Computed values

PAsO4 (Pnma, orthorhombic), -1.6% biaxial strain in the (001) plane | HSE06@PBE | theoretical energy band gap: 6.35 eV
Ga3Au (I4/mmm, tetragonal) | optB86b-vdW (remark: doubtful: it includes the strain energy of another functional's geometry) | ΔE (vs. Amm2 phase): 27.64 meV per atom
ZrTiSi2 (Pmn21), at 7.5 GPa | PET-OMat-S (machine-learned potential) | V/N: 15.6 Å^3/atom
Ru2WTi (P4/mmm, tetragonal), +3% biaxial strain in the (001) plane | r2SCAN | density of states within about 0.2 eV of the Fermi energy: 0.740 states/eV per atom | mean Fermi velocity ⟨v_F⟩: 3.818 10⁵ m/s
2H-zinc(II) sulfide | GLLB-SC | theoretical energy band gap: 3.83 eV [lab value: band gap = 3.91 eV (2H, 2 K, gap at Gamma)]
Al4C2Si (R3m, rhombohedral) | PET-OMat-S (machine-learned potential) | E_form: 0.16 eV atom⁻¹
tungsten triselenide (Pm-3m, cubic) | PBE+D3(BJ) | density of states within about 0.2 eV of the Fermi energy: 0.695 states/eV per atom | mean Fermi velocity ⟨v_F⟩: 5.819 10⁵ m/s | ΔE (vs. P4/ncc phase): 323.1 meV per atom
ordered Sn0.5Si1.5GeC (Cmm2, orthorhombic) | r2SCAN | density of states within about 0.2 eV of the Fermi energy: 0.196 states/eV per atom
GST-225 (Cm, monoclinic), +3% biaxial strain in the (001) plane, other dimensions held | PBEsol | avg. NN distance r_NN: 2.850 Å | minimum distance from Ge to its nearest neighbors: 2.749 Å | longest Ge bond length in the first coordination shell: 3.256 Å
B2 PdSc | PBEsol | E_form: -0.89 eV atom⁻¹ [lab value: formation enthalpy = -179 kJ/mol]
Al2NP (R3m, rhombohedral) | r2SCAN | elastic stiffness c44: 57.68 GPa
NiNaKF4 (Fmm2, orthorhombic), at 5 GPa | PBE | a: 5.533 Å | unit-cell parameter b: 5.532 Å | lattice parameter c: 12.24 Å | mass per unit volume: 3.489 g cm⁻³ | avg. NN distance r_NN: 2.083 Å | minimum distance from Ni to its nearest neighbors: 1.958 Å
TaGe2Sb (P3m1, trigonal) | MACE-MPA-0 (machine-learned potential) (remark: doubtful: it includes the strain energy of another functional's geometry) | E_form: 0.32 eV atom⁻¹
VO2 (Pmc21), on the lattice of MnO2 | PBE | magnetization M: 0.01 μ_B/atom
InB2N3 (C2/m, monoclinic) | r2SCAN (remark: doubtful: it includes the strain energy of another functional's geometry) | E_form: -0.44 eV atom⁻¹
vanadium(IV) selenide (P-3m1, trigonal), at 3 GPa | rev-vdW-DF2 | V/N: 18.4 Å^3/atom